{"formula": "1T-platinum disulfide", "sg": "#164", "xc": "PBEsol0", "calculated direct band gap [eV]": 2.386}
{"formula": "manganese germanium nitride", "sg": "#194", "case": "same cell size and shape as CoGeN2", "xc": "HSE", "calculated E_gap [eV]": 0.00, "expt.": "unstrained MnGeN2 (Pna21): band gap = 2.5 eV (powder, diffuse reflectance)"}
{"formula": "Ru2Ge3", "sg": "P-4c2", "case": "+1.5% biaxial strain in the (001) plane", "xc": "N12-SX", "calculated E_gap [eV]": 0.88, "expt.": "unstrained Ru2Ge3 (tetragonal (high-temperature), P-4c2): band gap = 0.34 eV (high-temperature phase, from resistivity, resistivity vs temperature)"}
{"formula": "rhodium monoboride", "sg": "#139", "xc": "HISS+SOC", "density of electronic states g(E) within roughly 0.4 eV on either side of the Fermi level [states/eV per atom]": 0.223}
{"formula": "Al4AsN2P", "sg": "#156", "case": "same cell size and shape as Ga4N2PAs", "xc": "r²SCAN", "remark": "without LO-TO splitting", "top zone-centre optical mode [cm⁻¹]": 705}
{"formula": "stannane", "sg": "#217", "xc": "LDA", "volume per atom [Å³/atom]": 14.0}
{"formula": "Co2CuZr2", "sg": "#71", "xc": "r²SCAN", "cell parameter a [Å]": 3.990, "cell length b [Å]": 5.140, "c-axis lattice parameter [Å]": 7.428, "D_calc [g/cm3]": 7.932, "mean nearest-neighbour distance [Å]": 2.429}
{"formula": "Y4GaSi3", "sg": "Cm", "xc": "GGA-PBEsol", "softest optical mode frequency at q = 0 (negative if unstable) [cm⁻¹]": 107.8}
{"formula": "CuIn2LiSe2Te2", "sg": "#42", "xc": "r²SCAN", "remark": "doubtful", "CBM effective mass [m0]": 0.20}
{"formula": "In4PAsSb2", "sg": "Pmm2", "case": "at 6 GPa", "xc": "PET-OMat-S (machine-learned potential)", "softest optical mode frequency at q = 0 (negative if unstable) [cm⁻¹]": 14.34}
{"formula": "CuGaO6W2", "sg": "#146", "case": "-0.8% (0001) biaxial strain", "xc": "HISS", "calculated E_gap [eV]": 0.00}
{"formula": "Rb2PdH4", "sg": "P42/mnm", "xc": "SOGGA", "average electronic part of the relative permittivity": 2.877, "polarization-averaged long-wavelength refractive index": 1.696, "birefringence Δn (ne − no)": 0.026}
{"formula": "strontium pyrovanadate", "sg": "#12", "xc": "r²SCAN", "enthalpy of formation [eV/atom]": -3.01}
{"formula": "Al2GaN3", "sg": "#44", "case": "same cell size and shape as ScAl2N3", "xc": "r²SCAN", "remark": "without LO-TO splitting", "top zone-centre optical mode [cm⁻¹]": 646}
{"formula": "AgAsBa2", "sg": "#225", "xc": "GGA-PBEsol", "remark": "doubtful", "average electronic part of the relative permittivity": 31.19, "polarization-averaged long-wavelength refractive index": 5.585}
{"formula": "ordered ScAl0.5In0.5", "sg": "#225", "case": "same cell size and shape as Sc2ZnIn", "xc": "AM05", "remark": "without LO-TO splitting", "top zone-centre optical mode [cm⁻¹]": 263}